Calculated properties

We ran HSE on ScNi2Pt2Au intermetallic (space group Imm2) and found that its ΔEf is -0.59 eV atom⁻¹. We ran WC on Y3PSb2(100) surface (space group I4/mmm) (4.2 Å film) and found that its E_vac − E_CBM is 3.53 eV. When a (101) film of Ti2Ni (about 14 Å thick ({310} on the underlying cubic axes), with Zr for the outermost Ti) is calculated with r²SCAN, the electron work function is 3.09 eV. We ran MACE-MPA-0 (machine-learned potential) on Sr2ZnGa2 intermetallic (space group C2/m) and found that its bulk modulus K is 32 GPa. When a neutral Sn interstitial in SnGe2Si9 (space group Cm) (36-atom cell, from the pure elements) is calculated with r²SCAN, the ΔEf is 4.31 eV. We ran r²SCAN on the (100) surface of Zr4N3 (space group I4/mmm) (4.5 Å film) and found that its electronic density of states near the Fermi level (within about 0.2 eV) is 0.464 states/eV per atom. We ran PET-OMat-S (machine-learned potential) on Pb incorporated on the Si sublattice (Pb_Si) (site 3 of 3) in Fe11Si5 (iron silicide) (space group Pm-3m) (1 in 10) and found that its substitution energy is 4.38 eV. We ran r²SCAN on C incorporated on the B sublattice (C_B) in Sc2Ni6B (scandium nickel boride) (space group Fm-3m) (1 in 4) (remark: doubtful: the average over energy may be far from the value at the Fermi level itself, and can even change the other way) and found that its electronic density of states near the Fermi level (within about 0.4 eV) is 0.464 states/eV per atom. We ran GGA-PBEsol on the (110) surface plane of TbHg intermetallic (space group Pm-3m) (10.4 Å film) and found that its E_surf is 0.89 J m-2. When UMoC2 (uranium molybdenum carbide) (space group Pnma) is calculated with MACE-MPA-0 (machine-learned potential), the V/N is 12.6 Å³ per atom. In experiments on it, the volume is 12.54 Å³/atom (diffraction). We ran r²SCAN on Cd incorporated on the Al sublattice (Cd_Al) in In4AlSb5 (indium aluminum antimonide) (space group I-4) (1 in 4) and found that its lattice parameter a is 10.26 Å, its cell length c is 6.484 Å, its doped-site bond distance d_avg, averaged over the 4 nearest neighbours is 2.791 Å and its atomic volume change ΔΩ/Ω0 is 0.700 %. We ran r²SCAN on the (100) surface of Rh2CoSb (space group I4/mmm) (3.9 Å film) and found that its nearest-neighbor distance averaged over all atoms is 2.597 Å, its vertical distance between the film's topmost and bottommost nuclei is 2.493 Å and its minimum distance between any two atoms is 2.573 Å. We ran LDA on the (100) surface plane of Ag7Al intermetallic (space group I4/mmm) (10.1 Å film) (remark: doubtful) and found that its electronic density of states near the Fermi level (within about 0.2 eV) is 0.342 states/eV per atom. We ran rVV10 on a 2D sheet of Re2STe3 (space group P-1) (1 layer) and found that its VBM depth below vacuum is 4.94 eV. We ran DD-RSH-CAM on wurtz-stannite Ag2CdGeS4 and found that its calculated largest energy gap near the Fermi level is 2.241 eV and its calculated energy separation between the highest filled and lowest empty states is 2.241 eV. In the lab, Ag2CdGeS4 (orthorhombic, Pna2_1, Pna21) shows a band gap of 2.32 eV. When Zn15In intermetallic (space group P-6m2) is calculated with SG4, the electronic density of states near the Fermi level (within about 0.4 eV) is 0.216 states/eV per atom. When a neutral As antisite on the Mg site (As_Mg) (site 1 of 3) in CsMg3CdAs3 (cesium magnesium cadmium arsenide) (space group Pmm2) (32-atom cell, from the pure elements) is calculated with PBEsol+D3 (remark: doubtful: it includes the strain energy of another functional's geometry), the ΔEf is 2.17 eV. We ran HSE on Cd3S2Te (space group P3m1) and found that its calculated Eg^dir is 0.751 eV. When Zn3Al3AsP2S3 (space group Cm) is calculated with PET-OMat-S (machine-learned potential), the bulk modulus K is 71 GPa. We ran MACE-MPA-0 (machine-learned potential) on YFeGe2 (yttrium iron germanide) (space group R-3m) (remark: not the ground state) and found that its bulk modulus K is 98 GPa. When Pb substituting for In in InGaZnO4 (space group R3m) (1 in 4) is calculated with r²SCAN, the calculated energy separation between the highest filled and lowest empty states is 0.000 eV. We ran HSE on the (100) surface plane of TiTa2W2Mo4 intermetallic (space group C2/m) (19.2 Å film) and found that its electronic density of states near the Fermi level (within about 0.2 eV) is 0.514 states/eV per atom. We ran r²SCAN on the (110) surface of IrRhZnSi (space group F-43m) (6.3 Å film) and found that its calculated bandgap is 0.00 eV. We ran GGA-PBEsol on a neutral Co vacancy (V_Co) (site 2 of 6) in Nb3MoCo8 intermetallic (space group Cm) (36-atom cell) and found that its mean outward NN displacement Δr around the defect is -0.027 Å and its maximum displacement of a host atom from its unrelaxed position is 0.178 Å. We ran r²SCAN+SOC on the neutral Li self-interstitial (Li_i) in RbLiHgF6 (rubidium lithium mercury fluoride) (space group P312) (27-atom cell, from the pure elements) and found that its ΔEf is -6.46 eV. We ran GGA-PBEsol on the (11-20) surface of BaPdGe2 (space group R-3m) (8.6 Å film) and found that its calculated bandgap is 0.00 eV. When Ca3Zn2Ga (space group P-3m1) is calculated with MACE-MPA-0 (machine-learned potential) (remark: without LO-TO splitting), the ω_max(Γ) is 169 cm-1. We ran r²SCAN+SOC on Sn incorporated on the In sublattice (Sn_In) in Ba2SrIn intermetallic (space group P4/mmm) (25% Sn) and found that its electronic density of states near the Fermi level (within about 0.4 eV) is 1.023 states/eV per atom. We ran HSE on the (110) surface plane of Ca3MgAg2 intermetallic (space group P4/mmm) (10.3 Å film) (remark: doubtful: it includes the strain energy of another functional's geometry) and found that its E_surf is 0.56 J m-2. We ran HSE on the (110) surface plane of CoCu2 intermetallic (space group P2/m) (8.5 Å film) (remark: doubtful: the cells may be in different spin or electronic states, so their differences needn't come from the stated change) and found that its electron work function is 4.28 eV. When SbAsAg2Se4 (space group P2/m) is calculated with PET-OMat-S (machine-learned potential), the V/N is 23.0 Å³ per atom. When BaMnRhAs2 (barium manganese rhodium arsenide) (space group I-4m2) is calculated with GGA-PBEsol, the V/N is 20.4 Å³ per atom.